Computed values

GeSi<sub>2</sub> in R-3 (temperature: 600, bands: hse06, doping: 21) was studied in Boltzmann transport at a constant relaxation time (r²SCAN's bands fitted to HSE06's, with spin-orbit coupling), where its thermopower at 600 K for electron doping of 10²¹ cm⁻³ within the constant scattering time approximation equals -105 μV K⁻¹, its electron transport effective mass at 600 K and a carrier density of 10²¹ cm⁻³ equals 0.62 m_e, its electron complexity factor at 600 K and n = 10²¹ cm⁻³ equals 5.4, its doping-optimized n-type power factor at 600 K for a 10 fs scattering time equals 52.2 μW/(cm K²), its peak thermoelectric power factor (PF) for electrons along the most favorable axis at 600 K with a constant relaxation time of 10 fs equals 62.6 μW/(cm K²) and its n-type PF_best/PF_worst at 600 K and the optimal doping for the best axis equals 2.0. Zr<sub>2</sub>Se<sub>5</sub>S (102) in Pm was studied in r²SCAN+rVV10, where its surface energy γ equals 0.31 J/m². Ni<sub>3</sub>Zn in Pm-3m was studied in DFT (r2SCAN), where its D<sub>calc</sub> equals 9.10 g/cc, its energy above the convex hull of competing phases equals 22 meV per atom, its E<sub>coh</sub> per atom equals 3.96 eV/atom and its Fermi-level density of states equals 0.62 per eV per atom. Within DFT (r2SCAN), FePd4 in I4/m is found to have a net spin moment of 0.92 μB/atom. HfTiB<sub>4</sub> in P6/mmm was studied in phonons alone in r²SCAN, at 300 K, where its electron mean free path λ at 300 K (r2SCAN) equals 40.4 nm. Within hybrid DFT (HSE06), Zn3Al3N5 in R3m is found to have a net spin moment of 0.00 μB/atom. Cu2NdBS4 in No. 152 (temperature: 300) was studied in DFT (r2SCAN), where its lattice contribution to the c-axis thermal conductivity at 300 K from Boltzmann transport theory at the r2SCAN level equals 2.30 W/(m K). BiTe in Fm-3m was studied in r²SCAN+rVV10, where its V/N equals 33.2 Å^3/atom. As measured, it has a volume of 33.85 Å³/atom (diffraction). Within AMSET without the carriers' screening of phonons (r²SCAN's bands fitted to HSE06's, with spin-orbit coupling), Lu<sub>2</sub>Mo<sub>4</sub>O<sub>15</sub> in P2<sub>1</sub>/c is found to have a fraction of electron scattering due to polar phonons in the pure crystal at 900 K of 98 %, a ratio of the maximum n-type power factor along the best axis to the worst-axis power factor at the same carrier concentration (AMSET, 900 K) of 1.4, an AMSET-calculated best-axis power factor (PF) at 900 K, maximized over electron concentration of 0.2 μW/(cm K²), an electrical conductivity at an electron concentration of 10¹⁹ cm⁻³ and 900 K (AMSET) of 0.00 S/cm and a μ<sub>n</sub> from AMSET at 900 K and 10¹⁹ electrons/cm³ of 0.0 cm² V⁻¹ s⁻¹. Zn4Sb2Te3 in I41/amd was studied in r²SCAN+rVV10, where its D<sub>calc</sub> equals 5.69 g/cc, its E<sub>coh</sub> per atom equals 2.56 eV/atom and its Fermi-level density of states equals 0.015 per eV per atom. Within DFT (r2SCAN), YTh<sub>2</sub>H<sub>6</sub> in I4/mmm is found to have a ΔE<sub>f</sub> of -0.65 eV/atom. Within DFT (r2SCAN), Mn<sub>3</sub>Ni<sub>2</sub>Zn in P-3m1 is found to have a shear modulus of 72 GPa and an E-modulus of 185 GPa.